Relaxed structures from a DFT study of Pt on Ce's site in CeO2 (Fm-3m)

They can include metastable forms and reference structures, such as a clean host or a free molecule. Learned potentials proposed many of the starting structures, and made any amorphous part.

A periodic cell (Ce19O40Pt, charge +1, net moment 1 μB), relaxed in DD-RSH-CAM:
60
Lattice="-2.7188 5.4377 8.1565 8.1565 5.4377 2.7188 -8.1565 5.4377 -2.7188" pbc="T T T"
O -4.18 4.067 -1.321
O -4.257 6.798 -1.328
Ce -2.639 2.625 0.018
Ce 0 5.426 0.013
Ce -5.361 5.38 0.089
Ce -2.753 8.131 0.057
O 1.179 1.14 0.836
O -6.776 6.821 1.233
O 1.02 9.525 1.178
O -1.327 6.613 1.305
O -4.216 9.513 1.314
O -1.348 3.912 1.404
O 1.396 3.974 1.395
O -4.041 4.065 1.392
O -4.075 6.755 1.417
O 1.434 6.783 1.363
O -1.709 9.14 1.684
Ce -2.707 5.436 2.746
Ce 2.728 5.417 2.72
Ce -5.456 8.184 2.745
Ce -0.043 8.151 2.695
Ce -2.708 10.82 2.726
Ce -0.036 2.8 2.843
O 6.892 6.444 3.967
O -1.382 6.782 3.965
O 1.407 9.525 4.002
O -1.352 4.072 4.115
O 1.306 4.098 4.094
O -4.097 6.835 4.131
O 1.406 6.804 4.104
O 4.147 6.793 4.078
O -6.858 9.52 4.097
O -4.113 9.547 4.063
O -9.633 9.851 4.102
O -4.029 12.268 4.089
O -1.342 12.269 4.068
O -1.311 9.55 4.188
Ce 0.019 5.542 5.444
Ce 2.77 8.128 5.436
Ce -2.654 8.179 5.433
Ce -5.447 10.889 5.439
Ce 0.015 10.917 5.407
Ce -2.748 13.613 5.475
O -1.005 7.205 6.469
O 1.396 9.54 6.739
O 1.506 6.799 6.836
O -4.098 9.441 6.817
O -4.156 12.223 6.771
O 1.341 12.255 6.762
O -1.386 12.44 6.798
O -3.765 6.66 6.85
O 4.093 9.54 6.904
O -1.337 9.749 6.854
Ce 0.09 8.279 8.048
Pt -2.743 16.235 8.076
Ce 2.769 10.91 8.174
Ce -0.03 13.648 8.15
O 1.437 9.549 9.462
O 1.508 12.261 9.497
O 4.154 9.54 9.808

A periodic cell (Ce19O40Pt), relaxed in DD-RSH-CAM:
60
Lattice="-2.7188 5.4377 8.1565 8.1565 5.4377 2.7188 -8.1565 5.4377 -2.7188" pbc="T T T"
O -6.897 6.723 -1.67
O -4.215 4.062 -1.342
O -4.147 6.786 -1.325
Pt 0.001 0.002 0.001
Ce -2.681 2.651 0.022
Ce -5.463 5.425 -0.032
Ce 0.001 5.439 0.001
Ce -2.739 8.138 0.053
O -1.343 6.595 1.301
O -6.784 6.787 1.255
O -4.209 9.533 1.321
O 1.04 9.599 1.259
O -1.343 3.882 1.381
O -4.05 4.068 1.382
O 1.395 4.06 1.391
O -4.089 6.787 1.41
O 1.419 6.836 1.351
O -1.699 9.133 1.696
Ce 0.005 2.681 2.707
Ce -2.731 5.422 2.73
Ce 2.714 5.412 2.726
Ce -0.047 8.147 2.715
Ce -5.458 8.168 2.723
Ce -2.717 10.819 2.733
O 6.866 6.441 3.99
O -1.402 6.773 3.959
O 1.393 9.507 4.009
O -1.34 12.25 4.043
O -1.378 4.065 4.115
O 1.315 4.052 4.064
O -4.11 6.808 4.148
O 1.387 6.782 4.1
O 4.125 6.81 4.086
O -6.842 9.506 4.072
O -4.104 9.532 4.059
O -4.032 12.262 4.094
O -1.315 9.541 4.199
O -9.583 9.873 4.169
Ce 0.001 5.496 5.424
Ce 2.741 8.148 5.435
Ce -2.67 8.167 5.443
Ce -5.431 10.903 5.432
Ce 0.014 10.893 5.428
Ce -2.722 13.633 5.451
O -1.017 7.181 6.462
O 1.372 9.529 6.748
O 1.493 6.782 6.837
O -4.136 9.479 6.807
O 1.334 12.246 6.775
O -4.112 12.255 6.767
O -1.374 12.432 6.777
O -3.757 6.716 6.899
O 4.067 9.527 6.903
O -1.375 9.72 6.857
Ce 0.023 8.177 8.105
Ce -0.036 13.663 8.136
Ce 2.747 10.889 8.191
O 1.431 9.528 9.483
O 1.498 12.252 9.5
O 4.181 9.592 9.829

A periodic cell (Ce19O40Pt, charge -1, net moment 1 μB), relaxed in DD-RSH-CAM with forces of up to 0.10 eV/Å left:
60
Lattice="-2.7188 5.4377 8.1565 8.1565 5.4377 2.7188 -8.1565 5.4377 -2.7188" pbc="T T T"
O -6.639 6.953 -1.198
Ce -2.791 2.805 -0.006
Ce -5.501 5.438 -0.025
Ce -2.791 8.072 -0.006
O -1.391 4.074 1.337
O -1.391 6.804 1.336
O -4.092 4.072 1.353
O 1.33 4.116 1.352
O 4.052 4.068 1.366
O -6.816 6.794 1.419
O -4.093 6.803 1.353
O 1.33 6.758 1.353
O 4.052 6.809 1.366
O -4.095 9.507 1.378
O -1.36 9.509 1.371
O 1.519 9.36 1.522
Ce 0.07 2.725 2.708
Ce -2.713 5.438 2.727
Ce 2.729 5.438 2.709
Pt 6.921 5.437 2.72
Ce -5.441 8.163 2.73
Ce 0.07 8.15 2.709
Ce -2.781 10.876 2.788
O -9.343 9.371 3.918
O -1.378 4.094 4.026
O -1.377 6.782 4.026
O 1.368 4.065 4.064
O -4.102 6.797 4.085
O 1.368 6.811 4.064
O 4.061 6.806 4.098
O 6.796 6.809 4.086
O -6.724 9.521 4.089
O -4.045 9.53 4.071
O -1.359 9.513 4.077
O 1.34 9.52 4.138
O -4.044 12.223 4.071
O -1.358 12.238 4.077
Ce -2.633 8.137 5.442
Ce 2.715 8.151 5.449
Ce -5.413 10.876 5.437
Ce -0.013 10.875 5.437
Ce -2.633 13.614 5.443
Ce -0.019 5.438 5.465
O -1.185 6.943 6.635
O -4.083 6.802 6.787
O 1.433 6.792 6.808
O -6.749 9.538 6.796
O -4.075 9.5 6.791
O -1.375 9.546 6.8
O 1.351 9.528 6.808
O 4.053 9.518 6.805
O -6.748 12.214 6.796
O -1.375 12.206 6.799
O 1.351 12.222 6.808
O -4.076 12.251 6.792
Ce -2.733 10.876 8.148
Ce 2.636 10.876 8.087
Ce -0.041 8.116 8.158
Ce -0.041 13.635 8.158
O 4.074 9.511 9.506

A periodic cell (Ce19O40Pt, charge -2), relaxed in DD-RSH-CAM with forces of up to 0.15 eV/Å left:
60
Lattice="-2.7188 5.4377 8.1565 8.1565 5.4377 2.7188 -8.1565 5.4377 -2.7188" pbc="T T T"
O -6.625 6.952 -1.194
Ce -2.76 2.763 -0.009
Ce -5.478 5.438 -0.027
Ce -0.012 5.438 -0.003
Ce -2.76 8.113 -0.009
O -4.084 4.069 1.345
O -1.386 4.086 1.332
O -4.084 6.807 1.346
O -1.385 6.792 1.332
O 1.324 4.112 1.359
O 4.035 4.073 1.369
O -6.806 6.79 1.422
O 1.324 6.763 1.359
O 4.036 6.804 1.369
O -4.114 9.51 1.377
O -1.4 9.467 1.419
O 1.532 9.36 1.526
Ce 0.052 2.707 2.703
Ce -2.715 5.438 2.714
Ce 2.72 5.438 2.713
Pt 6.842 5.439 2.72
Ce -5.437 8.159 2.731
Ce 0.052 8.169 2.703
Ce -2.751 10.876 2.761
O -9.336 9.367 3.911
O -1.378 4.094 4.02
O -1.378 6.783 4.02
O 1.358 4.063 4.067
O -4.095 6.796 4.059
O 1.358 6.812 4.067
O 4.042 6.803 4.096
O 6.757 6.851 4.135
O -6.722 9.523 4.085
O -4.039 9.524 4.07
O -1.347 9.516 4.103
O 1.349 9.524 4.142
O -4.038 12.228 4.07
O -1.346 12.235 4.103
Ce -2.648 8.131 5.447
Ce 2.719 8.154 5.45
Ce -5.403 10.876 5.435
Ce -2.648 13.621 5.446
Ce -0.018 5.438 5.46
Ce -0.006 10.876 5.45
O -1.179 6.947 6.628
O -4.122 6.845 6.739
O 1.435 6.791 6.805
O -6.736 9.534 6.786
O -4.061 9.514 6.789
O -1.368 9.544 6.815
O 1.357 9.524 6.814
O 4.06 9.519 6.779
O -6.735 12.218 6.786
O -4.061 12.237 6.789
O -1.368 12.208 6.815
O 1.357 12.226 6.815
Ce 2.671 10.876 8.118
Ce -0.031 8.117 8.162
Ce -0.031 13.634 8.162
O 4.034 9.468 9.46

A periodic cell (Ce19O40Pt, charge +4), relaxed in DD-RSH-CAM with forces of up to 0.15 eV/Å left:
60
Lattice="-2.7188 5.4377 8.1565 8.1565 5.4377 2.7188 -8.1565 5.4377 -2.7188" pbc="T T T"
O -4.217 4.119 -1.278
O -4.206 6.834 -1.324
O -7.183 6.641 -1.191
O -1.173 1.205 -0.103
Ce -2.916 2.971 -0.015
Ce -0.011 5.419 0.012
Ce -2.726 8.155 0.039
Ce -5.48 5.538 0.089
Pt 0.093 10.754 0.283
O 1.313 9.545 0.985
O -1.349 3.96 1.338
O 1.465 4.09 1.405
O -4.116 4.183 1.443
O -6.778 6.844 1.434
O -1.381 6.819 1.449
O 1.345 6.844 1.353
O -4.078 6.86 1.355
O -4.052 9.563 1.353
O -1.196 9.812 1.519
Ce 2.786 5.499 2.707
Ce -5.416 8.188 2.736
Ce 0.067 2.879 2.843
Ce -2.719 5.477 2.789
Ce 0.03 8.097 2.78
Ce -2.808 10.859 2.807
O -9.159 9.077 3.731
O -1.39 12.317 3.903
O -1.392 4.198 4.003
O 1.336 9.528 3.95
O 1.357 4.103 4.131
O -4.065 6.805 4.104
O 1.497 6.82 4.061
O 4.274 6.892 4.106
O -4.011 9.52 4.074
O -1.375 9.557 4.147
O -4.157 12.203 4.097
O -1.284 6.891 4.222
O -6.656 9.546 4.156
Ce -2.695 8.259 5.36
Ce -0.008 10.864 5.379
Ce -2.657 13.579 5.432
Ce 0 5.369 5.531
Ce 2.718 8.135 5.463
Ce -5.482 10.939 5.466
O 1.3 9.53 6.73
O -1.406 11.97 6.742
O -4.1 6.866 6.766
O 1.276 6.85 6.803
O -4.163 9.645 6.791
O 1.37 12.205 6.789
O -4.138 12.402 6.839
O -1.423 9.264 6.852
O 4.029 9.488 6.951
O -1.418 6.289 7.165
O -3.561 15.095 7.173
Ce 2.611 10.846 8.024
Ce 0.039 13.507 8.068
Ce -0.014 8.135 8.165
O 1.556 9.502 9.465
O 1.36 12.239 9.51

A periodic cell (Ce19O40Pt, charge +4), relaxed in DD-RSH-CAM:
60
Lattice="-2.7188 5.4377 8.1565 8.1565 5.4377 2.7188 -8.1565 5.4377 -2.7188" pbc="T T T"
O -4.163 4.132 -1.278
O -4.199 6.821 -1.314
O -7.103 6.69 -1.2
O -1.162 1.265 -0.118
Ce -2.933 2.995 0.011
Ce -0.013 5.418 0.005
Ce -2.815 8.089 0.04
Ce -5.515 5.495 0.067
Pt 0.162 10.799 0.327
O 1.389 9.537 1.151
O -1.355 3.96 1.337
O 1.33 6.813 1.341
O -4.056 9.548 1.348
O 1.458 4.08 1.401
O -6.794 6.83 1.429
O -1.395 6.819 1.445
O -4.094 6.85 1.37
O -4.126 4.17 1.457
O -1.151 9.844 1.535
Ce 2.782 5.495 2.697
Ce 0.05 8.124 2.733
Ce -5.434 8.182 2.741
Ce 0.077 2.888 2.838
Ce -2.716 5.488 2.802
Ce -2.805 10.84 2.78
O -9.169 9.086 3.738
O -1.384 12.306 3.879
O -1.394 4.186 4
O 1.503 6.82 4.047
O 1.332 9.52 3.987
O 1.357 4.096 4.133
O -4.086 6.797 4.121
O 4.282 6.88 4.097
O -4.014 9.507 4.062
O -1.386 9.552 4.14
O -4.13 12.189 4.086
O -1.304 6.883 4.209
O -6.663 9.558 4.16
Ce -2.671 8.266 5.333
Ce -0.021 10.864 5.375
Ce -2.636 13.534 5.371
Ce -0.005 5.379 5.536
Ce 2.706 8.123 5.461
Ce -5.468 10.934 5.454
O 1.286 9.537 6.726
O -1.435 11.973 6.711
O -4.145 6.851 6.794
O 1.304 6.855 6.796
O -1.423 9.27 6.84
O -4.149 9.645 6.784
O 1.336 12.218 6.778
O -4.132 12.437 6.839
O 4.023 9.486 6.978
O -1.358 6.352 7.153
O -3.476 15.089 7.212
Ce 2.528 10.839 7.977
Ce 0.004 13.556 8.103
Ce -0.056 8.086 8.16
O 1.548 9.502 9.472
O 1.339 12.242 9.5

A periodic cell (Ce19O40Pt, charge +6), relaxed in DD-RSH-CAM with forces of up to 0.14 eV/Å left:
60
Lattice="-2.7188 5.4377 8.1565 8.1565 5.4377 2.7188 -8.1565 5.4377 -2.7188" pbc="T T T"
O -4.121 4.053 -1.288
O -4.302 6.79 -1.292
Ce -2.817 2.851 -0.007
Ce -0.025 5.433 -0.002
Ce -2.896 7.987 0.054
Ce -5.409 5.371 0.161
Pt -0.022 10.518 0.333
O -1.276 9.286 1.08
O -6.826 6.804 1.182
O 1.421 3.999 1.346
O 1.329 6.814 1.349
O -4.077 9.513 1.349
O -1.381 3.919 1.398
O -1.404 6.639 1.406
O -4.111 6.79 1.437
O -4.104 4.117 1.453
O 1.283 9.675 1.49
Ce 2.789 5.431 2.673
Ce -5.469 8.188 2.709
Ce -2.815 10.847 2.711
Ce -0.025 2.86 2.827
Ce -2.703 5.455 2.824
Ce -0.001 8.054 2.764
O -1.434 9.537 3.949
O 4.233 6.823 4.028
O -4.089 12.175 4.035
O -1.426 12.27 4.007
O 1.388 4.1 4.08
O -4.078 6.821 4.097
O -1.311 6.843 4.13
O 1.438 6.759 4.073
O -4.173 9.528 4.062
O 1.327 9.458 4.123
O -6.988 9.557 4.114
O -1.309 4.099 4.191
O 7.397 6.378 4.187
Ce -2.744 13.452 5.332
Ce 0.137 5.489 5.373
Ce -2.743 8.296 5.353
Ce -0.05 10.879 5.351
Ce 2.728 8.158 5.462
Ce -5.533 10.9 5.455
O -1.365 6.789 6.693
O -1.367 9.564 6.715
O 1.316 12.287 6.705
O 1.385 6.873 6.81
O -4.116 9.614 6.783
O 1.345 9.6 6.757
O -1.395 12.279 6.758
O -4.21 12.39 6.765
O -4.094 6.987 6.861
O 4.061 9.486 6.974
O -1.977 14.912 7.139
O -1.412 6.456 8.032
Ce 2.609 10.979 7.998
Ce 0.121 8.324 8.094
Ce -0.034 13.538 8.168
O 1.287 12.243 9.424
O 1.511 9.498 9.456
O 4.052 11.073 9.897

A periodic cell (Ce19O40Pt, charge +6, net moment 2 μB), relaxed in DD-RSH-CAM with forces of up to 0.11 eV/Å left:
60
Lattice="-2.7188 5.4377 8.1565 8.1565 5.4377 2.7188 -8.1565 5.4377 -2.7188" pbc="T T T"
O -4.111 4.056 -1.301
O -4.302 6.788 -1.297
Ce -2.83 2.868 -0.013
Ce -5.422 5.377 0.14
Ce -2.868 7.999 0.064
Pt -0.018 10.531 0.328
O -1.329 9.313 1.143
O -6.83 6.817 1.166
O 1.334 6.812 1.346
O -1.385 3.893 1.424
O 1.428 4.009 1.36
O -4.114 4.126 1.431
O -1.402 6.63 1.388
O -4.108 6.798 1.44
O -4.096 9.507 1.355
O 1.321 9.65 1.463
O -0.74 11.778 1.538
Ce 2.801 5.438 2.671
Ce -0.003 8.089 2.733
Ce -5.468 8.172 2.713
Ce -2.839 10.803 2.723
Ce -2.707 5.463 2.816
Ce -0.013 2.907 2.862
O 4.27 6.815 4.028
O -1.445 9.541 3.983
O -4.108 12.159 4.03
O -1.424 12.266 4.008
O 1.396 4.12 4.087
O -4.068 6.8 4.107
O 1.463 6.78 4.063
O -1.304 6.856 4.094
O -4.193 9.507 4.064
O 1.315 9.478 4.116
O -7.021 9.57 4.112
O -1.307 4.11 4.222
Ce -2.76 13.416 5.284
Ce 0.158 5.535 5.356
Ce 2.725 8.176 5.445
Ce -2.741 8.278 5.367
Ce -0.056 10.875 5.36
Ce -5.545 10.904 5.458
O -1.366 6.771 6.647
O -1.368 9.542 6.734
O 1.328 12.282 6.705
O 1.386 6.883 6.8
O -4.116 9.636 6.79
O 1.348 9.599 6.757
O -1.4 12.249 6.757
O -4.208 12.416 6.753
O -4.089 7.02 6.881
O 4.058 9.472 6.945
O -2.026 14.819 7.178
O -1.412 6.473 8.01
Ce 2.619 10.966 8.002
Ce 0.12 8.317 8.096
Ce -2.73 10.873 8.144
Ce -0.016 13.525 8.173
O 1.296 12.242 9.425
O 1.517 9.499 9.456
O 4.056 11.092 9.895

A periodic cell (Ce19O40Pt, charge +5, atomic moments summing to 2.7 μB), relaxed in r2SCAN with forces of up to 0.34 eV/Å left:
60
Lattice="-2.7188 5.4377 8.1565 8.1565 5.4377 2.7188 -8.1565 5.4377 -2.7188" pbc="T T T"
O -4.105 4.06 -1.325
O -4.247 6.825 -1.322
Ce -2.686 2.722 0.033
Ce 0.017 5.44 0.02
Ce -2.778 8.048 -0.001
Ce -5.35 5.386 0.117
Pt -0.163 10.813 0.327
O -1.385 9.552 1.11
O -6.78 6.847 1.206
O 1.411 4.009 1.366
O -4.019 4.062 1.354
O -1.332 4.062 1.437
O -1.317 6.817 1.407
O 1.431 6.858 1.364
O -4.049 9.478 1.375
O -4.061 6.756 1.457
O 1.184 9.852 1.455
Ce 2.803 5.452 2.708
Ce -5.426 8.171 2.728
Ce 0.037 8.159 2.74
Ce -2.758 10.878 2.745
Ce -2.671 5.459 2.784
Ce -0.003 2.864 2.853
O -1.378 9.548 3.974
O 1.431 4.147 4.101
O 1.441 6.813 4.055
O 4.219 6.787 4.066
O -1.275 6.871 4.135
O -6.973 9.549 4.104
O 1.394 9.512 4.1
O -4.137 9.554 4.091
O -4.102 12.22 4.074
O -1.39 12.271 4.097
O -1.285 4.119 4.242
O -4.027 6.857 4.21
O 7.158 6.656 4.263
Ce 0.133 5.511 5.372
Ce 2.773 8.18 5.427
Ce -2.709 8.289 5.363
Ce 0.02 10.943 5.396
Ce -2.782 13.507 5.401
Ce -5.509 10.868 5.456
O -1.34 6.865 6.725
O 4.14 9.54 6.734
O -1.321 9.617 6.744
O 1.382 12.275 6.738
O 1.383 6.855 6.794
O -4.068 9.338 6.82
O 1.431 9.597 6.779
O -4.142 12.056 6.828
O -1.338 12.355 6.813
O -2.141 15.131 7.123
O -3.985 6.353 7.18
O -1.505 6.67 8.1
Ce 0.171 8.366 8.095
Ce 2.786 10.877 8.136
Ce 0.057 13.543 8.179
O 3.906 9.231 9.314
O 1.399 9.569 9.511
O 1.464 12.276 9.469

A periodic cell (Ce19O40Pt, charge -1, net moment 1 μB), relaxed in DD-RSH-CAM:
60
Lattice="-2.7188 5.4377 8.1565 8.1565 5.4377 2.7188 -8.1565 5.4377 -2.7188" pbc="T T T"
O -6.796 6.781 -1.352
Pt -0.001 1.219 -0.001
Ce -2.794 2.783 -0.025
Ce -5.465 5.385 -0.002
Ce -2.679 8.177 0.011
O -4.109 4.079 1.304
O -1.401 4.06 1.344
O 1.35 6.738 1.335
O -6.795 6.824 1.336
O -4.158 9.545 1.344
O 1.347 4.06 1.401
O 4.025 4.12 1.366
O -1.336 6.736 1.35
O -4.069 6.802 1.388
O 4.089 6.829 1.364
O -1.536 9.342 1.524
O 1.523 9.344 1.534
Ce -2.716 5.466 2.706
Ce 2.707 5.466 2.716
Ce -5.437 8.142 2.719
Ce 0.013 8.176 2.677
Ce -2.718 10.821 2.692
Ce -0.025 2.783 2.793
O -9.341 9.345 3.913
O -1.366 4.12 4.024
O -4.024 9.515 4.044
O 1.305 4.077 4.11
O -4.081 6.822 4.1
O -1.365 6.829 4.09
O 1.389 6.801 4.067
O 4.1 6.824 4.081
O 6.789 6.778 4.08
O -6.717 9.543 4.089
O -1.353 9.56 4.132
O -4.108 12.239 4.087
O -1.355 12.265 4.067
O 1.346 9.545 4.158
Ce 2.718 8.142 5.437
Ce -2.695 8.222 5.362
Ce -5.428 10.906 5.439
Ce -0.002 10.906 5.449
Ce -0.002 5.385 5.462
Ce -2.731 13.614 5.478
O 4.09 9.545 6.715
O -4.081 6.78 6.789
O -1.353 6.781 6.794
O 1.337 6.823 6.792
O -4.066 9.499 6.753
O -1.316 9.499 6.81
O -6.745 9.558 6.79
O -4.072 12.176 6.821
O -1.384 12.176 6.803
O 1.349 12.238 6.767
O -6.807 12.266 6.791
O 1.392 9.515 6.851
Ce -0.042 13.615 8.144
Ce 0.073 8.221 8.179
Ce -2.72 10.847 8.155
Ce 2.745 10.822 8.158
O 3.914 9.343 9.339
